Simulation summary

Formula & Symmetry & Case & Functional & Remark & Theoretical bandgap [eV] & observed \\
\hline
TaV2Si6 & C222 & (001) surface, 12.8 Å film & HSE06 & - & 0.00 & - \\
TaNi2Te3 & P21/m & sheet, 1 layer & HSE06+D3(BJ) & - & 0.00 & - \\
Cu₃InSe₄(100) slab & No. 121 & 5.6 Å film & HISS & - & 1.54 & - \\
Sr₂RuGa₃(101̄0) slab & No. 194 & 5.0 Å film & r2SCAN+rVV10 & - & 0.00 & - \\
Li2PbF6 & P-31m & (11-20) surface, 7.6 Å film & HISS & - & 2.98 & - \\
In₂Se & No. 63 & - & HSE06 & - & 0.00 & - \\
Sc₃PdO & - & slab model of the (100) surface, about 9 Å thick (on the ordered crystal's own axes) & HSE06 & - & 0.00 & - \\
GaAlNAs(110) slab & No. 31 & 12.6 Å film & HSE06 & - & 0.80 & - \\
ordered ZrAuAl₀.₅Ga₀.₅ & No. 115 & - & LDA & - & 0.51 & - \\
YGaI₄ & No. 12 & two-dimensional crystal, 3 layers & HISS & - & 2.18 & - \\
Mg2Nb2O7 & C2/m & - & HSE06 & - & 5.13 & - \\
BaFe₂H₆ & - & slab model of the (101̄1) surface, about 9 Å thick (on the ordered crystal's own axes), with F for the outermost H & r2SCAN & - & 0.00 & - \\
CaZn₂P₂(101̄1) slab & No. 164 & 9.2 Å film & HSE06@PBE & - & 1.82 & - \\
Sc₆Si₂C(111) slab & No. 225 & 5.0 Å film & HSE06 & - & 0.00 & - \\
Co₃Ni₂(112̄0) slab & No. 166 & 3.7 Å film & PBEsol+SOC & - & 0.00 & - \\
SrP2 & P21/c & (001) surface, 8.9 Å film & sX-LDA & doubtful: the cells may differ in a second way, such as a distortion that only some of them made, so their differences needn't come from the stated change & 0.57 & bulk SrP2 (P21/c): band gap = 1.3 eV (UV-vis spectroscopy) \\
ordered Mg₀.₅Hg₀.₅S & - & slab model of the (010) surface, about 9 Å thick (on the ordered crystal's own axes), with Cd for the outermost Hg & HISS+SOC & - & 2.78 & - \\
HfTiS4 & P21 & (100) surface, 5.8 Å film & HSE12 & - & 0.97 & - \\
LuSeO₃F(010) slab & No. 11 & 10.3 Å film & PBEsol & - & 3.63 & - \\
Mg₃Y₃Au₂Ag & No. 189 & - & r2SCAN & - & 0.00 & - \\
CaAlSiH & No. 156 & - & r2SCAN+rVV10 & - & 0.60 & - \\
InSiCN & No. 156 & - & HSE06 & - & 2.72 & - \\
ordered Cd₀.₅Zn₀.₅O(010) slab & No. 36 & 12.6 Å film & HSE12 & - & 1.73 & - \\
Pt5Cu6Zn & Immm & (001) surface, 11.4 Å film & HSE06 & - & 0.00 & - \\